formula  symmetry  case  theory  remark  volume [Å3/atom]  observed
BaPdSn  P63/mmc  -  MACE-MPA-0 (machine-learned potential)  -  31.4  -
LuNi4Al  F-43m  -  DFT-HSE06  -  13.2  -
Ir5Pt3  P4/mmm  -  DFT-r2SCAN  -  14.6  -
InAl3N4  Pmm2  -  DFT-HSE06  -  11.5  -
AuSn2  Pnnm  +1.5% equibiaxial strain in (010)  DFT-PBEsol  -  25.2  unstrained AuSn2 (Pbca): volume 23.88 Å³/atom (diffraction)
CdHgSTe  R3m  -3.6% biaxial strain in the (10-10) plane  DFT-r2SCAN  -  29.3  -
HfAu2Ga  P4/mmm  -  SevenNet-l3i5 (machine-learned potential)  doubtful: it relaxed to a cell whose proportions differ from the given one's by over 8%  18.3  -
SnZr3SeTe7  Pm  -  r2SCAN+D3(BJ)  -  31.2  -
Pt2Pd2Mg  Immm  -  DFT-r2SCAN  -  15.2  -
Ta2C  P-31m  -  LAK  -  14.1  Ta2C (P-3m1): volume 13.77 Å³/atom (293 K, diffraction)
InNbO4  C2/m  -  DFT-r2SCAN  -  14.3  InNbO4 (P2/c): volume 11.96 Å³/atom (diffraction)
BaSrCl4  R-3m  -  DFT-HSE06  -  30.8  -